DFT results

PBEsol run on LaNiZn (P-62m), (10-10) surface, 12.3 Å film finished: surface energy = 1.3 J/m2
PW91+U run on CrSBr (Pmmn), sheet, 1 layer finished: net magnetic moment μ = 1.0 μB/atom
PET-MAD-S 1.6 (machine-learned potential) run on (11-20) CdHgSSe surface (P3m1), 4.2 Å slab finished: surface energy = 0.3 J/m2
PBE run on La5Pb3 (P63/mcm), K substituting for La (8-fold site), 1 in 20 finished: electronic density of states near the Fermi level (within about 0.4 eV) = 1.015 states/eV per atom
PBE run on (11-20) In3P2As surface (P3m1), 8.5 Å slab finished: calculated smallest valence-to-conduction band gap at the same k-point = 1.063 eV
rVV10 run on tungsten digermanide (WGe2) (I4/mmm), (001) surface plane, 8.3 Å slab finished: workfunction = 4.7 eV
WC run on ordered CdSe0.25S0.75 (P-43m) (remark: doubtful: it includes the strain energy of another functional's geometry) finished: energy relative to the composition-weighted average of CdS and CdSe in their F-43m forms = 4.365 meV/atom
PBEsol run on B2 MgTl (Pm-3m) finished: cell length a = 3.615 Å; vs lab value: a = 3.628 Å (CsCl type)
PET-OMat-S (machine-learned potential) run on ordered Ta0.5Nb0.5C (R-3m), substitutional vanadium impurity at the Nb site, substitution level 1/7 finished: substitutional energy = 0.4 eV
r2SCAN run on delta3-molybdenum mononitride, neutral C at an interstitial site, 32-atom supercell finished: electronic density of states near the Fermi level (within about 0.4 eV) = 0.392 states/eV per atom
HSE06 run on CaMg2Bi2, (11-20) film, thickness ≈ 10 Å, As substituted for the outermost Bi finished: calculated smallest valence-to-conduction band gap at the same k-point = 1.132 eV
PBE run on ordered Ga0.5Al0.5Sb (Cm) finished: bulk modulus = 47 GPa
LDA run on (11-20) AlGaMgO4 surface (R3m), 7.9 Å slab (remark: doubtful: it includes the strain energy of another functional's geometry) finished: surface energy = 1.3 J/m2
PBE run on rutile MgF2 (P42/mnm), (110) surface, 16.4 Å film (remark: doubtful: it includes the strain energy of another functional's geometry) finished: surface energy = 0.6 J/m2
PBE run on Ga3Ge2 (R-3m) finished: electronic density of states near the Fermi level (within about 0.2 eV) = 0.426 states/eV per atom
PBE run on (0001) beta-tin nitride surface, 6.9 Å slab finished: ionization potential (IP) = 5.8 eV; vs lab value: Sn3N4 (Fd-3m): ionisation energy = 5.9 eV (film)
PBEsol run on GeSi2O6 (C2), neutral Ge vacancy, 36-atom cell, from the pure elements finished: ΔEf = 13.0 eV
HSE06 run on Cr2AsPS8, sheet finished: calculated energy gap = 1.8 eV
LDA run on PbCdTe2 (R-3m), (11-20) surface, 6.6 Å film (remark: doubtful: it includes the strain energy of another functional's geometry) finished: surface energy = 0.5 J/m2
MS2 run on Co2Pd (P-3m1), substitutional Ga impurity at the Co site, 25% Ga doping, in-plane biaxial strain of -1%, (0001) orientation (pseudocubic {111}) finished: electronic density of states near the Fermi level (within about 0.4 eV) = 0.740 states/eV per atom, spin polarization near the Fermi level = -38.77 %, net magnetic moment of the simulation cell (spin only) = 5.433 Bohr magnetons, maximum local spin moment = 1.893 Bohr magnetons
LDA run on (110) ordered Hf0.5Zr0.5C surface (P4/mmm), 9.2 Å slab finished: electronic density of states near the Fermi level (within about 0.2 eV) = 0.186 states/eV per atom
PBE run on titanium (Ti) (Fm-3m), neutral H at an interstitial site, relative to the pure elements, supercell of 36 atoms (remark: doubtful: it includes the strain energy of another functional's geometry) finished: ΔEf = -0.6 eV
SevenNet-l3i5 (machine-learned potential) run on anatase TiO2 (I41/amd), neutral O interstitial, 30-atom cell, O-rich finished: ΔEf = 1.7 eV
PBEsol run on (11-20) AlCu surface (P-6m2), 8.4 Å slab (remark: doubtful: it includes the strain energy of another functional's geometry) finished: surface energy = 1.3 J/m2